First-principles data

r²SCAN predicts that 2H-SiC has a volume of 10.3 Å³ per atom. In the lab, it shows a volume of 10.34 Å³/atom (diffraction).

GGA-PBE predicts that A15 Nb3Os has a volume of 17.1 Å³ per atom. Experimentally, it has a volume of 16.93 Å³/atom (diffraction).

PET-OMAD-S (machine-learned potential) gives O2 Si1 in P6222 ((0001) in-plane biaxial strain of -1.2%) a volume of 13.7 Å³ per atom. Experiment gives unstrained O2 Si1 (P6222) a volume of 13.23 Å³/atom (diffraction).

GFN1-xTB (tight binding) gives As1 Ga3 In4 P6 in R3m a volume of 24.5 Å³ per atom.

DFT-LDA predicts that Na2 O2 Zn1 in Ibam has a volume of 12.6 Å³ per atom.

GGA-PBE predicts that α-NiS in P63/mmc has a volume of 13.4 Å³ per atom. In experiments on NiS (P63/mmc), the volume is 13.60 Å³/atom (diffraction).

r2SCAN+D3(BJ) predicts that HfSnS4 in P-3m1 has a volume of 22.6 Å³ per atom.

MACE-MPA-0 (machine-learned potential) predicts that Cd6 S5 Se1 in P3m1 has a volume of 26.9 Å³ per atom.

r²SCAN gives Hg1 S1 Te4 in Pmmn (pressurized to 1.5 GPa) a volume of 28.4 Å³ per atom.

GGA-PBEsol gives wurtzite MgTe in P63mc a volume of 33.3 Å³ per atom. As measured, it has a volume of 33.00 Å³/atom (diffraction).

GGA-PBE gives N5 Nb1 Ti3 Zr1 in I4mm a volume of 10.4 Å³ per atom.

GFN1-xTB (tight binding) predicts that As1 B8 N7 in Fmm2 has a volume of 9.8 Å³ per atom.

BLYP predicts that cuprite Cu2O ((001) in-plane biaxial strain of +1.5%) has a volume of 13.9 Å³ per atom. When unstrained Cu2O (Pn-3m) is measured, the volume is 12.97 Å³/atom (diffraction).

GGA-PBE gives cubic perovskite SrSnO3 a volume of 13.8 Å³ per atom. In experiments on SrSnO3 (Pnma), the volume is 13.07 Å³/atom (diffraction).

GGA-PBEsol predicts that ScInAlN3 in P3m1 (-0.75% uniaxial strain along [11-20]) has a volume of 10.6 Å³ per atom.

GGA-PBE gives α-BiB3O6 in C2 ((100) in-plane biaxial strain of +1.5%) a volume of 12.7 Å³ per atom. Experiment gives unstrained BiB3O6 (C2) a volume of 11.13 Å³/atom (diffraction).

PBE+U predicts that F6 Mn1 O1 Sr2 in Cc has a volume of 13.6 Å³ per atom.

EAM (force field) predicts that Co1 Fe2 Ni4 Pt1 in Pmm2 (+1.5% uniaxial deformation along [010]) has a volume of 11.4 Å³ per atom.

DFT-LDA gives La1 Mn3 Si2 in P6/mmm (ferromagnetic) a volume of 14.9 Å³ per atom.

r²SCAN gives Li1 O3 Os1 in R-3c ((0001) in-plane biaxial strain of +1.5%) a volume of 9.9 Å³ per atom.

GGA-PBEsol predicts that Ga1 In5 P6 in P3m1 (-1.5% uniaxial deformation along [0001]) has a volume of 24.3 Å³ per atom.

RPBE gives As2 Pd2 Sr1 in I4/mmm a volume of 21.1 Å³ per atom.

r²SCAN predicts that C1 Ru3 Zr1 in Pm-3m (pressurized to 6 GPa) has a volume of 13.2 Å³ per atom.

GGA-PBE gives Al2 Ga3 N6 Sc1 in Cm (+0.75% uniaxial deformation along [100]) a volume of 11.9 Å³ per atom.